## Ba3SnS4 in Pmm2
GAM results
remark: doubtful
hole effective mass m_h* harmonically averaged over directions: 0.685 m_0

## hexagonal HfMoS₂Te₂ in P6̄m2
PBEsol+DMFT results
largest paramagnetic-state d-shell local moment at long times: 0.139 μB
max. d-shell μ_inst: 1.789 μB
ratio of the quasiparticle effective mass to the band mass: 1.056

## CeNI, two-dimensional (2D) nanosheet
DFT-PBEsol results
average in-plane Young's modulus Y_2D: 117.1 N/m

## tetragonal TiIr
DFT-r2SCAN results
a-axis lattice constant: 2.920 Å
c-axis lattice parameter: 3.488 Å
ρ: 13.41 g/cm³
⟨d_NN⟩: 2.703 Å
d_min(Ir–first shell): 2.703 Å
maximum first-shell Ir–neighbour separation r_max: 2.920 Å
experiment: a = 2.948, c = 3.499 Å (diffraction)

## trigonal MgHf₂Ni₄Al in P3̄m1, -0.5% biaxial strain in the (10-10) plane
MACE-MPA-0 (machine-learned potential) results
volume per atom: 14.8 A^3/atom

## cubic Ba₂MgSeO₆ in Fm3̄m
DFT (LDA) results
formation energy per atom: -2.43 eV per atom

## monoclinic MnGeI₄ in C2/m
PBEsol+DMFT results
largest paramagnetic-state d-shell local moment at long times: 4.877 μB
max. d-shell μ_inst: 4.889 μB

## orthorhombic ordered InTe₀.₅Se₀.₅ in Fmmm, -0.75% biaxial strain in the (010) plane
evGW0@r2SCAN results
calculated minimum direct band gap: 0.541 eV

## Cu4In3Bi in Cm
r2SCAN+SOC results
electronic density of states near the Fermi level (within about 0.4 eV): 0.338 states/eV per atom

## trigonal Ge₃Si₂C in P3m1, -1.5% uniaxial strain along [0001]
DFT-HSE06 results
electronic density of states near the Fermi level (within about 0.4 eV): 0.056 states/eV per atom

## monoclinic Ta₂MoS₅Se in Cm
r2SCAN-L results
remark: doubtful: it includes the strain energy of another functional's geometry
formation energy per atom: -1.05 eV per atom

## trigonal Na₂CeN₂ in P3̄m1
PET-OMat-S (machine-learned potential) results
formation energy per atom: -0.64 eV per atom